Calculations on rock salt rubidium bromide (Fm-3m) with r²SCAN yield a melting point of 865.4 K. Experiment gives it a melting point of 682 °C, or 955 K (cubic).
With TPSS, we obtain for orthorhombic zirconium tin hydride (ZrSnH2) (Pmm2) a density of states within about 0.4 eV of the Fermi level of 0.346 states/eV per atom.
Calculations on baddeleyite-type NbNO (P21/c) (uniaxial ε_[001] = +3%, ε⊥ = 0) with GGA-PBE yield a mean distance to the nearest neighbour of 2.013 Å, a shortest distance from Nb to its first shell of neighbours of 1.994 Å and a longest distance from Nb to its first shell of neighbours of 2.286 Å.
Calculations on orthorhombic thorium chromium boride (ThCr2B6) (Immm) (-3% axial strain in the [001] direction) with SevenNet-l3i5 (machine-learned potential) yield a volume of 9.4 Å³/atom. In the lab, unstrained ThCr2B6 (Immm) shows a volume of 9.67 Å³/atom (diffraction).
Calculations on trigonal GaVCGe (P3m1) (P = 1.5 GPa) with PET-OMat-S (machine-learned potential) yield a volume of 15.2 Å³/atom.
With GGA-PBEsol, we obtain for trigonal magnesium zinc oxide (Mg2ZnO3) (P-3m1) (+1% biaxial strain parallel to (0001)) a volume of 9.6 Å³/atom.
With PBE+D3(BJ), we obtain for CuAu-ordered GaAlN2 (P-4m2) (+1.5% biaxial strain in the (110) plane) an energy relative to the unstrained cell of 3.924 meV/atom and a mean in-plane stress, positive in tension of 3.689 GPa.
Calculations on tetragonal lead zirconium tin oxide (Pb2ZrSnO6) (I4mm) with mBJ yield a calculated smallest direct gap of 3.698 eV.
Calculations on monoclinic Zr3CN2 (C2/m) (ordered C2/m structure with 56% unlike-atom pairs) with r²SCAN yield a density of states within about 0.4 eV of the Fermi level of 0.266 states/eV per atom and an energy relative to the C2/m order with 50% unlike pairs of 1.192 meV/atom.
Calculations on orthorhombic iron zinc carbide (FeZn3C4) (Immm) with GGA-PBE (remark: doubtful: it includes the strain energy of another functional's geometry) yield a formation energy of 0.75 eV/atom.
Calculations on hexagonal Mn-Co compound MnCo (P-6m2) with DFT-LDA yield a density of states within about 0.2 eV of the Fermi level of 1.247 states/eV per atom and a mean Fermi velocity of 3.288 10⁵ m/s.
With GGA-PBE, we obtain for Hf2VO6 (P-3m1) a calculated band gap of 0.00 eV.
With PBE+D3(BJ), we obtain for monoclinic W3MoS4Se4 (Pm) a formation energy of -0.77 eV/atom.
Calculations on cubic magnesium gallium carbide (Mg3GaC) (Pm-3m) with GGA-PBEsol (remark: without LO-TO splitting) yield a highest zone-center phonon of 566 cm-1.
With PET-OMat-S+D3(BJ) (machine-learned potential), we obtain for tetragonal tantalum niobium oxide (TaNbO5) (I4mm) a volume of 19.3 Å³/atom.
With r²SCAN, we obtain for a sheet of AgBiCl4 an ionization potential of 6.46 eV.
With r2SCAN+D3(BJ), we obtain for trigonal PtSeTe (P3m1) (uniaxial ε_[1-100] = +2%, ε⊥ = 0) a mean distance to the nearest neighbour of 2.609 Å, a shortest distance from Se to its first shell of neighbours of 2.589 Å and a longest distance from Se to its first shell of neighbours of 2.610 Å.
Calculations on tetragonal Na3AsSe4 (P-421c) with PET-OMat-S (machine-learned potential) (remark: without LO-TO splitting) yield a highest zone-center phonon of 290 cm-1.
With GGA-PBEsol, we obtain for trigonal CuGaO2 (copper gallium oxide) (P3m1) a magnetic moment of 0.02 μB/atom.
Calculations on orthorhombic ruthenium tungsten niobium oxide (RuW2NbO8) (Cmmm) (+4.5% axial strain in the [001] direction) with GGA-PBEsol (remark: doubtful) yield a density of states within about 0.4 eV of the Fermi level of 0.337 states/eV per atom.
Calculations on PdMg (P4/mmm) with WC yield a density of states within about 0.2 eV of the Fermi level of 0.284 states/eV per atom, a mean Fermi velocity of 8.308 10⁵ m/s, a shear modulus (Hill average) of 36.23 GPa, a Young's modulus (Hill average) of 97.33 GPa, an elastic constant C11 of 137.2 GPa and an elastic constant C12 of 76.33 GPa.
Calculations on tetragonal Ba2PTaO6 (P4/mmm) with DFT-LDA yield a calculated band gap of 0.00 eV.
With PET-OMAD-S (machine-learned potential), we obtain for trigonal Mg2SSe (P3m1) a formation energy of -1.31 eV/atom.
Calculations on orthorhombic Cs2Cd2Cl3Br3 (Pmm2) with r²SCAN yield a volume of 31.6 Å³/atom.